crystal; symmetry; case; lab value; functional; calculated smallest direct gap [eV]
InB2P3; R3, #146; +2% biaxial strain in the (11-20) plane; -; DFT-PBEsol; 0.362
Zn3InScO6; R3m; -; -; DFT (LDA); 1.342
TiSi2O6; C2, #5; +1% biaxial strain in the (100) plane, other dimensions held; -; DFT-HSE06; 6.056
β-InSe; -; started as P63/mmc; band gap 1.34 eV (as the energy of the lowest free exciton, at 17 K, by optical absorption, on a single crystal); DFT (LDA); 0.147
Pb2ZrTiO6; Fm-3m; at 2.5 GPa; -; DFT-PBEsol; 2.386
KCsFCl; P4/mmm, #123; on the lattice of CsRbFCl; -; DFT-PBEsol; 4.343
Ga6TeS2Se3; -; atomically thin sheet; -; GLLB-SC; 3.262
AlB5N6; R3, #146; at 2 GPa; -; DFT-PBEsol; 5.411
MgZnO2; P3m1; +2% biaxial strain in the (0001) plane; MgZnO2 (alloy, P63mc): band gap 4.5 eV (film); HSE06@PBE; 3.422
ordered Mg0.5Cd0.5Te; Pmn21, #31; on the lattice of MgZnTe2; -; DFT-PBE; 1.689
WSTe; -; atomically thin sheet; -; DFT-PBE; 1.546
LiH; Fm-3m; -; -; DFT-PBE; 2.993
ordered Mg0.25Zn0.75O; P3m1, #156; -; Mg0.25Zn0.75O (alloy, P63mc): band gap 3.83 eV (film, optical absorption); WC; 1.085
ordered LiTa0.5Nb0.5O3; R3, #146; -1.2% biaxial strain in the (0001) plane; -; DFT-HSE06; 5.080
ordered In0.125Ga0.875Se; P3m1, #156; +2.4% shear strain between [1-100] and [0001]; -; HSE06@PBE; 1.515
ordered Cd0.75Zn0.25S; P-43m, #215; -; -; DFT-r2SCAN; 1.658